Calculated properties

Within r²SCANh, Al2Fe3O12Si3 in Ia-3d is found to have a calculated smallest direct gap of 2.61 eV.

Within DFT-HSE06, Cs2Ge3MgSe8 in P2_12_12_1 (lattice parameters and atomic positions from r2SCAN+rVV10) is found to have a calculated smallest direct gap of 2.49 eV. Measurements on it find a band gap of 2.04 eV (orthorhombic).

Within G0W0 from PBE, defect chalcopyrite CdIn2Te4 (lattice parameters and atomic positions from r2SCAN+rVV10) is found to have a calculated smallest direct gap of 1.65 eV. As measured, it has a smallest direct gap of 1.25 eV.

Within G0W0 from r²SCAN, plus r²SCAN's shift by spin-orbit coupling, CdIn2S4 in Fd-3m (on the r2SCAN structure) is found to have a calculated smallest direct gap of 2.47 eV. Experiment gives it a smallest direct gap of 2.62 eV (300 K, absorption).

ilmenite NaBiO3 in R-3 (on the r2SCAN structure) was studied in PBEsol-1/2, where its calculated smallest direct gap equals 2.63 eV.

GaS9SbTb4 in Aea2 was studied in SCAN (remark: 4f levels left out), where its calculated smallest direct gap equals 2.62 eV. Experiment gives GaS9SbTb4 (Aea2) a band gap of 2.44 eV (orthorhombic).

Within G0W0 from HSE06, olivine-type GeMg2Se4 (r2SCAN-optimized structure) is found to have a calculated smallest direct gap of 3.33 eV. In experiments on it, the band gap is 2.02 eV (orthorhombic, single crystal).

Within mTASK, hexagonal AlO3Y (r2SCAN-optimized structure) is found to have a calculated smallest direct gap of 6.71 eV.

Within vdW-DF2, KAg2SbS4 in I-42m is found to have a calculated smallest direct gap of 0.89 eV.

empressite (AgTe) was studied in HSE06, corrected for spin-orbit coupling, where its calculated smallest direct gap equals 0.72 eV. As measured, it has a band gap of 0.73 eV (orthorhombic).

GeS3Sn in P2_1/c was studied in r²SCAN+rVV10, where its calculated smallest direct gap equals 1.85 eV. Experiment gives it a band gap of 2.23 eV.

alpha-MgH2 in P42/mnm was studied in SCAN, where its calculated smallest direct gap equals 5.24 eV.